Simulation summary

Th$_{2}$SbN$_{2}$ in #139 by r2SCAN meta-GGA -> volume 23 Å³/atom; vs measured: volume 22.25 Å³/atom (diffraction)
CrFeY$_{2}$O$_{6}$ in #14 by r2SCAN meta-GGA -> density 5.73 g/cm³, energy above competing phases 6 meV/atom, cohesive energy 6.35 eV/atom